According to DFT-r2SCAN, Mn₂Rh₅CuSb₂ in R3m has a maximum local magnetic moment of 3.99 μ_B, a magnetisation μ_0M of 0.80 T, an absolute DOS spin polarization at E_F of 45 % and an energy of the lowest non-ferromagnetic order relative to the ferromagnetic state of 19 meV per magnetic atom.
According to r2SCAN+U, Co2VO4 in Cm has a maximum local magnetic moment of 2.53 μ_B, a magnetisation μ_0M of 0.63 T and an energy of the lowest non-ferromagnetic order relative to the ferromagnetic state of -22 meV per magnetic atom. Experimentally, Co2VO4 (spinel, Fd-3m) has a saturation moment per atom of 0.03 μB.
According to DFT-r2SCAN, LiLaRhO₄ in I4/mcm has a maximum local magnetic moment of 1.47 μ_B, a magnetisation μ_0M of 0.00 T and an energy of the lowest non-ferromagnetic order relative to the ferromagnetic state of -20 meV per magnetic atom.
According to r2SCAN+rVV10, CoCrMoO₆ in P4₂nm has a maximum local magnetic moment of 2.22 μ_B, a magnetisation μ_0M of 0.00 T and an energy of the lowest non-ferromagnetic order relative to the ferromagnetic state of -9 meV per magnetic atom.
At the DFT-r2SCAN level, Li2Mn3Cl2F8 in Cm shows a maximum local magnetic moment of 4.00 μ_B, a magnetisation μ_0M of 0.00 T and an energy of the lowest non-ferromagnetic order relative to the ferromagnetic state of -47 meV per magnetic atom.
According to r2SCAN+U, FeRe₂O₈ in R3̄ (remark: the magnetic order is undecided) has a maximum local magnetic moment of 3.45 μ_B, a magnetisation μ_0M of 0.00 T and an energy of the lowest non-ferromagnetic order relative to the ferromagnetic state of -1 meV per magnetic atom.
At the r2SCAN+U level, Cs₄NiO₅ in P1̄ (remark: the magnetic order is undecided) shows a maximum local magnetic moment of 0.82 μ_B.
According to DFT-r2SCAN, EuCdO₂ in R3̄m (remark: the magnetic order is undecided) has a maximum local magnetic moment of 6.59 μ_B, a magnetisation μ_0M of 1.35 T, an absolute DOS spin polarization at E_F of 91 % and an energy of the lowest non-ferromagnetic order relative to the ferromagnetic state of 1 meV per magnetic atom.
According to DFT-r2SCAN, FeV2O4 in I41/amd has a maximum local magnetic moment of 3.47 μ_B, a magnetisation μ_0M of 0.00 T, an absolute DOS spin polarization at E_F of 100 % and an energy of the lowest non-ferromagnetic order relative to the ferromagnetic state of -148 meV per magnetic atom. Experiment gives FeV2O4 (spinel, Fd-3m) a saturation moment per atom of 0.151 μB (4 K).
According to r2SCAN+U, CsK₂FeO₄ in Fmm2 has a maximum local magnetic moment of 2.32 μ_B, a magnetisation μ_0M of 0.00 T and an energy of the lowest non-ferromagnetic order relative to the ferromagnetic state of -2 meV per magnetic atom.
At the DFT-r2SCAN level, LuScCm₂O₆ in C2/m shows a maximum local magnetic moment of 6.34 μ_B, a magnetisation μ_0M of 0.00 T and an energy of the lowest non-ferromagnetic order relative to the ferromagnetic state of -11 meV per magnetic atom.
At the r2SCAN+U level, La₂NiFeO₆ in C2/m (remark: the magnetic order is undecided) shows a maximum local magnetic moment of 3.73 μ_B, a magnetisation μ_0M of 0.59 T, an absolute DOS spin polarization at E_F of 100 % and an energy of the lowest non-ferromagnetic order relative to the ferromagnetic state of 4 meV per magnetic atom.
According to r2SCAN+U+rVV10, wurtzite MnO has a maximum local magnetic moment of 4.00 μ_B, a magnetisation μ_0M of 0.00 T and an energy of the lowest non-ferromagnetic order relative to the ferromagnetic state of -147 meV per magnetic atom. In experiments on MnO (Fm-3m), the ordered moment is 4.79 μB (for Mn).
According to r2SCAN+rVV10, Ba₂EuO₂I₂ in I4/mmm (remark: the magnetic order is undecided) has a maximum local magnetic moment of 6.51 μ_B, a magnetisation μ_0M of 0.42 T, an absolute DOS spin polarization at E_F of 71 % and an energy of the lowest non-ferromagnetic order relative to the ferromagnetic state of 1 meV per magnetic atom.
At the DFT-PBE level, ilmenite-type CoMnO₃ shows a maximum local magnetic moment of 2.34 μ_B, a magnetisation μ_0M of 0.00 T, an absolute DOS spin polarization at E_F of 100 % and an energy of the lowest non-ferromagnetic order relative to the ferromagnetic state of -171 meV per magnetic atom. As measured, it has a saturation magnetisation of 0.161 T (ilmenite, 298 K).
According to DFT-r2SCAN, AgTiF₆ in I4/mmm has a maximum local magnetic moment of 0.65 μ_B, a magnetisation μ_0M of 0.00 T and an energy of the lowest non-ferromagnetic order relative to the ferromagnetic state of -1.3 meV per magnetic atom.
According to r2SCAN+rVV10, RbCeTe2 in R-3m has a maximum local magnetic moment of 1.04 μ_B, a magnetisation μ_0M of 0.00 T and an energy of the lowest non-ferromagnetic order relative to the ferromagnetic state of -1 meV per magnetic atom.
At the DFT-r2SCAN level, TaV₃Ru₂B₄ in Amm2 shows a maximum local magnetic moment of 0.46 μ_B, a magnetisation μ_0M of 0.21 T, an absolute DOS spin polarization at E_F of 30 % and an energy of the lowest non-ferromagnetic order relative to the ferromagnetic state of 3 meV per magnetic atom.
According to r2SCAN+U, Rb₂FeBr₄ in P1̄ (remark: the magnetic order is undecided) has a maximum local magnetic moment of 3.54 μ_B, a magnetisation μ_0M of 0.00 T and an energy of the lowest non-ferromagnetic order relative to the ferromagnetic state of 0.0 meV per magnetic atom.
According to DFT-r2SCAN, Ni₅O₈ in R3̄m has a maximum local magnetic moment of 1.68 μ_B, a magnetisation μ_0M of 0.37 T, an absolute DOS spin polarization at E_F of 100 % and an energy of the lowest non-ferromagnetic order relative to the ferromagnetic state of 20 meV per magnetic atom.
At the r2SCAN+U level, V₃O₅ in Cmcm shows a maximum local magnetic moment of 1.44 μ_B, a magnetisation μ_0M of 0.65 T, an absolute DOS spin polarization at E_F of 100 % and an energy of the lowest non-ferromagnetic order relative to the ferromagnetic state of 8 meV per magnetic atom. In experiments on V3O5 (P2/c), the ordered moment is 0.67 μB (for V, 1.5 K, neutron powder diffraction).
At the r2SCAN+U level, Sr4MnO5 in P-1 (remark: the magnetic order is undecided) shows a maximum local magnetic moment of 4.28 μ_B, a magnetisation μ_0M of 0.36 T and an energy of the lowest non-ferromagnetic order relative to the ferromagnetic state of 0.0 meV per magnetic atom.
According to DFT-r2SCAN, ZrCo₂Be in Fm3̄m has a maximum local magnetic moment of 1.03 μ_B, a magnetisation μ_0M of 0.00 T, an absolute DOS spin polarization at E_F of 0.0 % and an energy of the lowest non-ferromagnetic order relative to the ferromagnetic state of -34 meV per magnetic atom.
According to r2SCAN+U, SrV₂(P₂O₇)₂ in P1̄ (remark: the magnetic order is undecided) has a maximum local magnetic moment of 1.55 μ_B, a magnetisation μ_0M of 0.18 T and an energy of the lowest non-ferromagnetic order relative to the ferromagnetic state of 0.0 meV per magnetic atom.
According to DFT-PBE, lacunar spinel GaV₄S₈ in R3m has a maximum local magnetic moment of 1.09 μ_B, a magnetisation μ_0M of 0.00 T and an energy of the lowest non-ferromagnetic order relative to the ferromagnetic state of 0.0 meV per magnetic atom. In the lab, it shows an ordered moment of 0.3 μB (for V, the larger of two sites' moments, at 1.5 K, by neutron diffraction, on a powder) and a saturation moment per atom of 0.06692 μB (rhombohedral distorted lacunar spinel, 1.8 K, SQUID magnetometry).
At the r2SCANh level, KCu₃O₄ in P4/mmm shows a maximum local magnetic moment of 0.65 μ_B and a magnetisation μ_0M of 0.00 T.
According to DFT-r2SCAN, Gd₃Os in Pnma has a maximum local magnetic moment of 7.17 μ_B and an absolute DOS spin polarization at E_F of 0.0 %.
According to DFT-r2SCAN, PaPtGe in P6₃/mmc has a maximum local magnetic moment of 0.62 μ_B, a magnetisation μ_0M of 0.00 T, an absolute DOS spin polarization at E_F of 0.0 % and an energy of the lowest non-ferromagnetic order relative to the ferromagnetic state of -5 meV per magnetic atom.
According to DFT-r2SCAN, MnPt in I41/amd has a maximum local magnetic moment of 4.01 μ_B, a magnetisation μ_0M of 0.00 T, an absolute DOS spin polarization at E_F of 0.0 % and an energy of the lowest non-ferromagnetic order relative to the ferromagnetic state of -196 meV per magnetic atom. In the lab, MnPt (P4/mmm) shows an ordered moment of 4.3 μB (powder, for Mn, 295 K, neutron diffraction).
According to DFT-r2SCAN, Fe₄ZrN₅ in R3m has a maximum local magnetic moment of 3.36 μ_B and a magnetisation μ_0M of 0.00 T.
At the r2SCAN+U level, RbAgFeF₆ in P4/nmm shows a maximum local magnetic moment of 4.00 μ_B, a magnetisation μ_0M of 0.00 T and an energy of the lowest non-ferromagnetic order relative to the ferromagnetic state of -126 meV per magnetic atom.
According to r2SCAN+U, NiPtO₂(OH)₂ in Fdd2 has a maximum local magnetic moment of 1.68 μ_B, a magnetisation μ_0M of 0.00 T and an energy of the lowest non-ferromagnetic order relative to the ferromagnetic state of -9 meV per magnetic atom.